DFT results

r²SCAN run on V3Rh5 (space group Amm2) finished: maximum on-site magnetic moment = 1.20 Bohr magnetons, spontaneous magnetization = 0.00 T, abs(P(EF)) = 0.0 %, energy of the lowest non-ferromagnetic order relative to the ferromagnetic state = -14 meV per magnetic atom
GGA-PBE run on EuMg2N2 (space group P-3m1) finished: crystallographic density Dx = 5.37 g cm⁻³, cohesive energy = 3.84 eV atom⁻¹, electronic DOS g(EF) = 0.35 per eV per atom
r²SCAN run on SrNiO2 (space group Cmcm) finished: cell volume per atom = 13.8 Å^3/atom; vs observed: volume = 14.34 Å³/atom (diffraction)
r2SCAN+rVV10 run on CaFeO(AsO4) (space group C2/c) finished: cell volume per atom = 11.9 Å^3/atom
HSE run on InThF7 (space group Pmmm) finished: heat of formation = -3.55 eV atom⁻¹
r2SCAN+U run on crednerite CuMnO2 finished: magnetic moment = 0.00 μB per atom
r2SCAN+U run on Sr3Pb2Mn5O15 (space group P4/mmm) finished: heat of formation = -2.12 eV atom⁻¹
r²SCAN run on scheelite ErVO4 (remark: 4f moments left out) finished: magnetic moment = 0.00 μB per atom